First-principles data

According to r2SCAN+D3(BJ), C$_{14}$H$_8$Se$_2$ in P2$_1$/c (biaxially strained by -1% in the (100) plane) has a lattice parameter a of 11.82 Å, a cell parameter along the b axis of 5.935 Å, a unit-cell edge length c of 8.086 Å, a ρ of 2.051 g cm⁻³, an average distance from each atom to its closest neighbor of 1.226 Å and a shortest Se nearest-neighbour distance of 1.879 Å. Measurements on C14H8Se2 (P21/c) find a = 12.037, b = 6.025, c = 8.42 Å (on the paper's own axes).

At the HSE06 hybrid DFT level, ordered PbS$_{0.5}$Te$_{0.5}$ in Fddd (I-4m2 atomic arrangement) shows a lattice parameter a of 6.297 Å, a unit-cell edge length c of 12.43 Å, a ρ of 7.739 g cm⁻³ and an average distance from each atom to its closest neighbor of 2.973 Å.

At the PBE+U level, Gd$_3$Ge$_2$Ni$_6$ in Im-3m shows a lattice parameter a of 8.897 Å.

At the r2SCAN meta-GGA level, NaCrHfTe4 in Cm shows a lattice parameter a of 15.78 Å, a cell parameter along the b axis of 4.052 Å, a unit-cell edge length c of 6.921 Å, a ρ of 5.772 g cm⁻³, an average distance from each atom to its closest neighbor of 2.856 Å and an angle between the a and c axes of the conventional cell of 96.71 degrees.